Calculated properties

Compound	Space group	Case	Method	Remark	Result	measured
SrFe2ZrO6	#44	+1% biaxial strain in the (001) plane, other dimensions held	PBEsol	-	DOS within ~0.2 eV of E_F 0.554 states/eV per atom; DOS spin polarization near E_F -72.04 %; maximum atom-resolved spin moment 2.648 μB; strain energy 1.971 meV/atom; mean in-plane normal stress in the tension-positive convention 3.260 GPa	-
HfNbTi2Si4	Pmmm	-	RPBE	-	DOS within ~0.2 eV of E_F 0.567 states/eV per atom	-
bcc Fe	Im-3m	-1.5% biaxial strain in the (001) plane	PBE	-	DOS within ~0.2 eV of E_F 0.966 states/eV per atom; average electron speed at the Fermi level 4.006 10⁵ m/s; DOS spin polarization near E_F 45.71 %; maximum atom-resolved spin moment 2.153 μB; strain energy 5.341 meV/atom; mean in-plane normal stress in the tension-positive convention -4.624 GPa	unstrained Fe (bcc, Im-3m): ordered moment = 2.2 μB (for Fe, 0 K, neutron diffraction)
CuInO2	#156	-	PBE+U	-	DOS within ~0.2 eV of E_F 0.366 states/eV per atom; average electron speed at the Fermi level 1.967 10⁵ m/s	-
PdAuAgBi	#166	-	PBEsol	-	DOS within ~0.2 eV of E_F 0.291 states/eV per atom	-
nickeline (NiAs)	-	-	r²SCAN	-	DOS within ~0.2 eV of E_F 0.493 states/eV per atom; average electron speed at the Fermi level 6.023 10⁵ m/s	-
LiGaTe2	R3m	-	RPBE+SOC	-	DOS within ~0.2 eV of E_F 0.445 states/eV per atom; average electron speed at the Fermi level 5.339 10⁵ m/s	-
TaNb2P3	#8	-	LAK	-	DOS within ~0.2 eV of E_F 0.156 states/eV per atom	-
CrTe2	-	2D sheet, +1.6% uniaxial strain along a shortest lattice vector	r²SCAN	-	DOS within ~0.2 eV of E_F 0.404 states/eV per atom; DOS spin polarization near E_F 50.92 %; maximum atom-resolved spin moment 2.994 μB	-
gamma′-Fe2Ni2N	-	-1.2% biaxial strain in the (001) plane	PBE	-	DOS within ~0.2 eV of E_F 0.866 states/eV per atom; DOS spin polarization near E_F -64.11 %; maximum atom-resolved spin moment 2.756 μB; strain energy 3.986 meV/atom; mean in-plane normal stress in the tension-positive convention -5.225 GPa	-
HfVRe	#74	+2% uniaxial strain along [100], other dimensions held	PBEsol	-	DOS within ~0.2 eV of E_F 0.514 states/eV per atom; strain energy 5.842 meV/atom; uniaxial stress (tension positive) 6.002 GPa	-
La2TiCoO6	#225	at 8 GPa	TPSS	-	DOS within ~0.2 eV of E_F 0.227 states/eV per atom; DOS spin polarization near E_F 99.98 %; maximum atom-resolved spin moment 0.925 μB	La2TiCoO6 (P21/c) at ambient pressure: ordered moment = 2.88 μB (for Co, 1.5 K, neutron powder diffraction)
InAl3C3	P-6m2	+1% uniaxial strain along [0001]	PBE	-	DOS within ~0.2 eV of E_F 0.266 states/eV per atom	-
Sn2VSe6	-	2D sheet, +1.5% biaxial strain in its plane	PBE	-	DOS within ~0.2 eV of E_F 0.491 states/eV per atom; DOS spin polarization near E_F 52.19 %; maximum atom-resolved spin moment 1.019 μB; strain energy 3.362 meV/atom; mean in-plane 2D stress (positive = tensile) 0.952 N/m	-
NaMoS3	Pm-3m	-	LDA	-	DOS within ~0.2 eV of E_F 0.545 states/eV per atom	-
ordered Sn0.5Ge0.5Pb2	#156	-	PBEsol	-	DOS within ~0.2 eV of E_F 0.224 states/eV per atom	-
HgZrNSb	#156	on the lattice of HgTiNSb	PBEsol	doubtful	DOS within ~0.2 eV of E_F 0.216 states/eV per atom	-
Zr2Ag	I4/mmm	-	LDA	-	DOS within ~0.2 eV of E_F 0.663 states/eV per atom; average electron speed at the Fermi level 4.094 10⁵ m/s	-
Pd6AlBi	#123	-0.5% uniaxial strain along [001]	r²SCAN	doubtful	DOS within ~0.2 eV of E_F 0.270 states/eV per atom	-
CuMnAs	Pmm2	-	r²SCAN	-	DOS within ~0.2 eV of E_F 0.413 states/eV per atom; DOS spin polarization near E_F -6.85 %; maximum atom-resolved spin moment 3.646 μB	CuMnAs (Pnma): ordered moment = 4.3 μB (for Mn, give or take 0.2, at 6 K, by neutron diffraction, on a single crystal of Cu₀.₉₈Mn₀.₉₆As)
Mg2AgCd	Fm-3m	-	r²SCAN	-	DOS within ~0.2 eV of E_F 0.253 states/eV per atom; average electron speed at the Fermi level 13.53 10⁵ m/s	-
AuNbP2	#166	-	PBEsol	-	DOS within ~0.2 eV of E_F 0.416 states/eV per atom; average electron speed at the Fermi level 3.682 10⁵ m/s	-
TiNbGe2	#65	+1.2% shear strain between [010] and [001]	LDA	-	DOS within ~0.2 eV of E_F 0.544 states/eV per atom	-
SiC	#187	-	LDA	-	DOS within ~0.2 eV of E_F 0.287 states/eV per atom; average electron speed at the Fermi level 10.82 10⁵ m/s	-